At the r2SCAN level, orthorhombic GaB$_{3}$N$_{2}$As$_{2}$ (#25) (in the unit cell of GaB$_{3}$N$_{2}$P$_{2}$) shows a calculated band gap E$_{g}$ of 0.45 eV.

According to PBEsol, anatase (TiO$_{2}$) has a unit-cell parameter a of 3.765 angstrom, a c of 9.549 angstrom, a volumetric mass density of 3.918 g/cm3, a mean nearest-neighbor separation of 1.926 angstrom, a shortest O nearest-neighbour distance of 1.926 angstrom and a largest O–ligand distance in the first coordination shell of 1.981 angstrom. As measured, TiO2 (I41/amd) has a = 3.78, c = 9.51 Å (anatase, 300 K) and a density of 3.84 g/cm³ (anatase, specific gravity).

According to LDA, Mg4GaSb (R-3m) has a density of states within about 0.2 eV of the Fermi energy of 0.141 states/eV per atom.

According to PBE, cubic La$_{3}$HgN (#221) (under 1 GPa pressure) has a min. optical phonon freq. at Γ (imag. as negative) of 54.64 cm⁻¹.

At the PBEsol level, orthorhombic AuSn$_{2}$Sb$_{2}$ (#41) (+2% biaxial strain in (001), no Poisson relaxation) shows a mean nearest-neighbor separation of 2.871 angstrom, a shortest Au nearest-neighbour distance of 2.871 angstrom and a largest Au–ligand distance in the first coordination shell of 3.006 angstrom.

At the r2SCAN+D3(BJ) level, trigonal Sn$_{2}$HfS$_{6}$ (#164) shows an average electron effective mass of 0.54 m₀.

According to PBE, FeIr2Ni4Ge (P4/mmm) (-1% biaxial strain in the (100) plane) has a density of states within about 0.2 eV of the Fermi energy of 0.819 states/eV per atom, an electron spin polarization in an energy window around E$_{F}$ of -17.60 %, a maximum spin magnetic moment on a single atom of 2.850 μ_B, a strain energy E$_{s}$ of 3.253 meV/atom and a half-trace of the in-plane stress tensor (compression negative) of -4.168 GPa.

At the optB88-vdW level, trigonal SnWS$_{2}$Se$_{2}$ (#156) (remark: without LO-TO splitting) shows a highest-frequency Γ mode without LO–TO splitting of 332 cm⁻¹.

At the SevenNet-l3i5 (machine-learned potential) level, rhombohedral ordered ZnS$_{0.2}$Te$_{0.8}$ (#160) shows a second-order elastic constant C$_{44}$ of 18.01 GPa, a polycrystalline Poisson's ratio ν (Hill average) of 0.319, a longitudinal wave velocity of the polycrystalline aggregate of 3.765 km/s, a speed of sound (shear waves, polycrystal) of 1.941 km/s and a Debye temperature from elastic wave velocities of 213.8 K.

According to HSE06@PBE, rock-salt SrO (Fm-3m) (+2% uniaxial strain along [001]) has a calculated minimum direct band gap of 5.043 eV. Experimentally, unstrained SrO (NaCl type, Fm-3m) has a smallest direct gap of 5.79 eV (single crystal, 2 K, direct gap at X point).

According to PET-MAD-S 1.6 (machine-learned potential), orthorhombic HfSi$_{3}$C$_{2}$Ge$_{2}$ (#25) (remark: without LO-TO splitting) has a highest-frequency Γ mode without LO–TO splitting of 806 cm⁻¹.

At the revPBE level, rhombohedral ordered InAl$_{0.5}$Ga$_{0.5}$O$_{3}$ (#146) shows a volume per atom of 11.3 Å³ per atom.

At the PET-OMat-S (machine-learned potential) level, rhombohedral ordered W$_{0.5}$Mo$_{0.5}$ (#146) (+1% axial strain along [1$\bar{1}$00] at fixed cross-section) shows a strain energy E$_{s}$ of 1.990 meV/atom and a σ$_{uniaxial}$ (tensile > 0) of 3.836 GPa.

At the PBE level, monoclinic CsKH$_{4}$SO$_{5}$ (#8) shows a volumetric mass density of 2.493 g/cm3, a mean nearest-neighbor separation of 1.493 angstrom, a unit-cell parameter a of 13.69 angstrom, a b lattice parameter of 6.044 angstrom, a c of 4.729 angstrom and a conventional unit cell angle β of 101.2 degrees.

At the MACE-MPA-0 (machine-learned potential) level, monoclinic Co$_{3}$Cu$_{2}$ (#12) (+0.8% isotropic strain within the (100) plane) shows a volume per atom of 11.4 Å³ per atom.

At the SevenNet-l3i5 (machine-learned potential) level, tetragonal ordered KTa$_{0.5}$Nb$_{0.5}$O$_{3}$ (#99) (-2% isotropic strain within the (001) plane) shows a strain energy E$_{s}$ of 11.23 meV/atom and a half-trace of the in-plane stress tensor (compression negative) of -6.476 GPa.

According to r2SCAN, trigonal AgNi$_{2}$Al (#156) has a net magnetization of 0.27 μB per atom.

According to MACE-MPA-0 (machine-learned potential), tetragonal AlInMnNi (#123) has a volume per atom of 14.6 Å³ per atom.

At the rev-vdW-DF2 level, hexagonal BN (-2% isotropic strain within the (0001) plane) shows a unit-cell parameter a of 2.460 angstrom, a c of 6.524 angstrom, a volumetric mass density of 2.411 g/cm3, a mean nearest-neighbor separation of 1.420 angstrom, a shortest N nearest-neighbour distance of 1.420 angstrom and a largest N–ligand distance in the first coordination shell of 1.420 angstrom. In the lab, unstrained BN (h-BN, P63/mmc) shows a = 2.504, c = 6.66 Å (298 K, X-ray structural analysis). In the lab, unstrained BN (hexagonal, P63/mmc) shows a density of 2.27 g/cm³ (theoretical density).

At the GFN1-xTB (tight binding) level, GaAlAs2 (Cm) (R3m order) shows a volume per atom of 22.8 Å³ per atom.

According to PBE+D3(BJ), trigonal MgCdPI (#156) (+0.5% isotropic strain within the (0001) plane) has a unit-cell parameter a of 4.367 angstrom, a c of 7.442 angstrom, a volumetric mass density of 3.980 g/cm3, a mean nearest-neighbor separation of 2.564 angstrom, a shortest P nearest-neighbour distance of 2.408 angstrom and a largest P–ligand distance in the first coordination shell of 2.523 angstrom.

According to HSEsol, YGe2SbTe5 (P3m1) has a calculated minimum direct band gap of 0.812 eV.

According to PBEsol, orthorhombic Pb$_{2}$BiNbO$_{6}$ (#25) (remark: doubtful) has a hole eff. mass (directional harmonic avg.) of 1.507 m₀.

According to MACE-MPA-0 (machine-learned potential), gamma-Nb$_{4}$N$_{3}$ (#139) (+3% isotropic strain within the (001) plane) has a strain energy E$_{s}$ of 37.29 meV/atom and a half-trace of the in-plane stress tensor (compression negative) of 15.15 GPa.